Computed values

compound & space group & system & measured & functional & result \\
\hline
Ta2NbRu & Fm-3m & - & - & HSE06 hybrid DFT & electronic DOS in a window of about ±0.2 eV centered on the Fermi energy 0.581 states/eV per atom; Fermi velocity averaged over the Fermi surface 5.420 10⁵ m/s \\
Zn6CdSe3Te4 & R3m & - & - & HSE06 hybrid DFT & theoretical largest gap near E_F 0.996 eV; theoretical electronic gap between occupied and empty levels 0.996 eV \\
TlCdBr3 & Pnma & - & a = 9.379, b = 4.13, c = 15.419 Å (diffraction, on the paper's own axes) & HSE06 hybrid DFT & unit-cell parameter a 9.688 Å; length of lattice vector b 4.187 Å; unit-cell parameter c 15.62 Å; mass per unit volume 5.832 g/cc; mean distance to the closest neighbouring atom 2.863 Å; shortest interatomic distance 2.688 Å \\
matlockite-type CaHCl & - & neutral Cl vacancy (VCl), 48-atom cell & - & r²SCAN+D4 & net spin magnetic moment per cell 1 μ_B; largest single-site spin moment (m_max) 0.030 μ_B \\